Formula, Space group, System, Theory, Remark, Result, experimental value
ordered Na0.5Li0.5CoO2, "R-3m, no. 166", 1/1 superlattice, DFT (r2SCAN), -, electron band mass 1.36 m_e, -
TiZnBi, "I4/mmm, no. 139", -, DFT (PBEsol), -, mean atomic volume 20 Å³ per atom, -
ScCuSn, P63mc, -, DFT-LDA, -, density of states within about 0.2 eV of the Fermi energy 0.203 states/eV per atom, -
Cs2HfCl6, "Fm-3m, no. 225", -, HISS, -, "calculated direct gap Eg,dir 6.343 eV", "optical gap = 5.6 eV (powder, photoluminescence excitation maximum of the intrinsic 375 nm emission)"
LuWO4, "P2/c, no. 13", under 5 GPa, DFT (PBEsol), -, mean atomic volume 11 Å³ per atom, -
RbCd3ZnPAs2, "Pmm2, no. 25", -, hybrid DFT (HSE06), -, calculated band-gap energy 0.8 eV, -
Cs2PoBrCl5, "I4mm, no. 107", "(100) biaxial strain, ε = +2%", DFT (PBEsol), -, frequency of the lowest Γ-point optical mode (negative values denote imaginary frequencies) 17.89 cm-1; mean electronic dielectric constant ε∞ 3.301; static refractive index n(0) averaged over directions 1.817, -
Y2HfIn2, "Immm, no. 71", -, DFT (r2SCAN), -, ρ(300 K) 73 micro-ohm cm, -
CsCl-type RhIn, "Pm-3m, no. 221", "+1.6% (110) biaxial strain, out-of-plane dimension fixed", HISS, without LO-TO splitting, highest optical phonon frequency at Γ 173 cm-1, -
Rb2PbGeBr6, "R-3, no. 148", under 3 GPa, DD-PBE0, -, "calculated direct gap Eg,dir 2.112 eV", -
TaRh2, "Cmmm, no. 65", -, PET-OMat-S (machine-learned potential), -, mean atomic volume 15 Å³ per atom, -
chalcopyrite ZnSnAs2, I-42d, -1.6% uniaxial strain along [001], DFT (PBEsol), -, mean atomic volume 25 Å³ per atom, unstrained ZnSnAs2 (I-42d): volume = 25.04 Å³/atom (diffraction)
Cd2SnO4, "Pbam, no. 55", uniaxial strain ε = +2.25% along [001], DFT (PBEsol), -, calculated band-gap energy 0.4 eV, -
La3Bi2Se, "Immm, no. 71", -, DFT (PBEsol), without LO-TO splitting, highest optical phonon frequency at Γ 146 cm-1, -
TaCuAl, "P-62m, no. 189", -, MS1, -, calculated band-gap energy 0.0 eV, -
KZrAsO5, C2/c, -, r2SCAN+rVV10, -, calculated band-gap energy 3.8 eV, -
NaPbSeCl, "R3m, no. 160", -, WC, -, reciprocal of the direction-averaged inverse hole effective mass 0.826 m_e, -
A15 V3Pt, -, "(001) biaxial strain, ε = +1.6%", DFT (PBEsol), without LO-TO splitting, highest optical phonon frequency at Γ 285 cm-1, -
BiTaO4, "I41/a, no. 88", -, DFT (PBEsol), without LO-TO splitting, highest optical phonon frequency at Γ 789 cm-1, -
CaPt3Ga4, "P4/mmm, no. 123", fixed SrPt3Ga4 cell, DFT (r2SCAN), -, e-ph resistivity at 300 K (I ∥ ab) 16.42 micro-ohm cm; phonon-limited resistivity along the c axis at 300 K 30.95 micro-ohm cm; dimensionless electron–phonon coupling λel-ph 0.570; electron MFP at 300 K 6.669 nm, -
Sc2InYN4, "P4mm, no. 99", -, DFT (PBEsol), -, "calculated direct gap Eg,dir 0.329 eV", -
YRhIn2, "Cmcm, no. 63", -, r2SCAN+SOC, doubtful, density of states within about 0.2 eV of the Fermi energy 0.508 states/eV per atom, -
InGa3P4, R3m, -, PET-OMat-S (machine-learned potential), -, enthalpy of formation -0.3 eV per atom, -
ordered HgBe2S1.5Se1.5, "P3m1, no. 156", -, DFT (PBEsol), -, B0 71 GPa, -